Compound, Symmetry, Functional, Remark, Result, expt.
Sr2InNbO6, P21/c, r2SCAN, -, bulk modulus (K) 159 GPa, -
NpRh₂Ge₂, No. 139, r2SCAN, -, Np 6d projected DOS at the Fermi level (states/eV per Np atom) 0.59; Np 5f projected DOS at the Fermi level (states/eV per Np atom) 0.33; Rh 4d projected DOS at the Fermi level (states/eV per Rh atom) 0.38; Ge 4s projected DOS at the Fermi level (states/eV per Ge atom) 0.024; Ge 4p projected DOS at the Fermi level (states/eV per Ge atom) 0.20, -
NaIn(AsO₄)F, No. 15, r2SCAN, -, hole effective mass at 18 degrees from the direction perpendicular to the bc plane 2.8 m_e; effective mass of holes in the b direction 5.1 m_e; hole effective mass mh* at 18° from [001] 9.2 m_e, -
Rh₂GeSi, No. 11, r2SCAN, -, zz component of the Ge electric-field-gradient tensor in its principal axis system -8.65 ×10²¹ V/m²; (Vxx − Vyy)/Vzz at the Ge site 0.50; Ge quadrupolar coupling constant CQ (absolute value) 41.0 MHz; maximum germanium nuclear quadrupole resonance (NQR) frequency 6.69 MHz; zz component of the Si electric-field-gradient tensor in its principal axis system -3.30 ×10²¹ V/m²; (Vxx − Vyy)/Vzz at the Si site 0.39, -
Li₂NiW₂O₈, No. 2, r2SCAN+U, "Some of its fitted couplings may be false, so none of these values can be relied on", mean-field ordering temperature 15 K; Curie-Weiss temperature θCW -14 K; energy span of the magnon dispersion 4.5 meV; maximum spin-wave velocity 3.2 km s⁻¹, "Curie-Weiss temperature = -20 K (roughly, from the magnetic susceptibility, on a polycrystal)"
HgBiSb, C2/m, r2SCAN+rVV10, -, D(EF) 0.22 per eV per atom, -
CrAsTe, Pca21, r2SCAN, -, pressure derivative of the band gap 26.2 meV/GPa; calculated band gap volume deformation potential -1.99 eV; calculated hydrostatic deformation potential of the lowest direct gap (dE/d ln V) -1.05 eV; log-log slope of magnetic moment versus volume 0.55; bulk modulus (K) 76.1 GPa, -
LiIrCdH6, F-43m, r2SCAN, -, maximum hydrogen nuclear quadrupole resonance (NQR) frequency 0.066 MHz, -
AgAu₈Ga₆, No. 148, r2SCAN, -, total DOS at the Fermi energy calculated with SOC 0.28 per eV per atom, -
Pa₂Ir₆B, No. 225, r2SCAN, -, zz component of the Pa electric-field-gradient tensor in its principal axis system 0.00 ×10²¹ V/m²; zz component of the B electric-field-gradient tensor in its principal axis system 0.00 ×10²¹ V/m², -
Ca3AuAl3Si2, P-62m, r2SCAN, -, product of resistivity and electron mean free path along the least favourable axis 112 ×10⁻¹⁶ Ω m², -
K3Tm2BiTe6, C2/m, r2SCAN+rVV10, -, energy separation ΔE to the next valence band 0.00 eV, -
Ba₂MnZrSe₅, No. 36, r2SCAN+rVV10, -, minimum Mn–Se interatomic distance 2.45 angstrom; minimum Zr–Se interatomic distance 2.61 angstrom; minimum Ba–Se interatomic distance 3.16 angstrom, -
Hf₃In₅, No. 65, r2SCAN, -, plasma frequency 4.20 eV; root-mean-square Fermi velocity 5.70 ×10⁵ m/s; λ × ρ0 16.9 ×10⁻¹⁶ Ω m²; smallest intraband plasma frequency 3.45 eV; maximum plasma energy ħω_p 4.61 eV; ρλ product along the best axis 14.0 ×10⁻¹⁶ Ω m², -
Bi₁₁Sb, No. 8, r2SCAN+rVV10, -, volume per atom 35.1 Å3/atom, -
Co2Ni2Pt3, C2/m, r2SCAN, -, average Bader volume of Co 10.3 Å3; average Bader volume of Ni 10.3 Å3; average Bader volume of Pt 16.3 Å3, -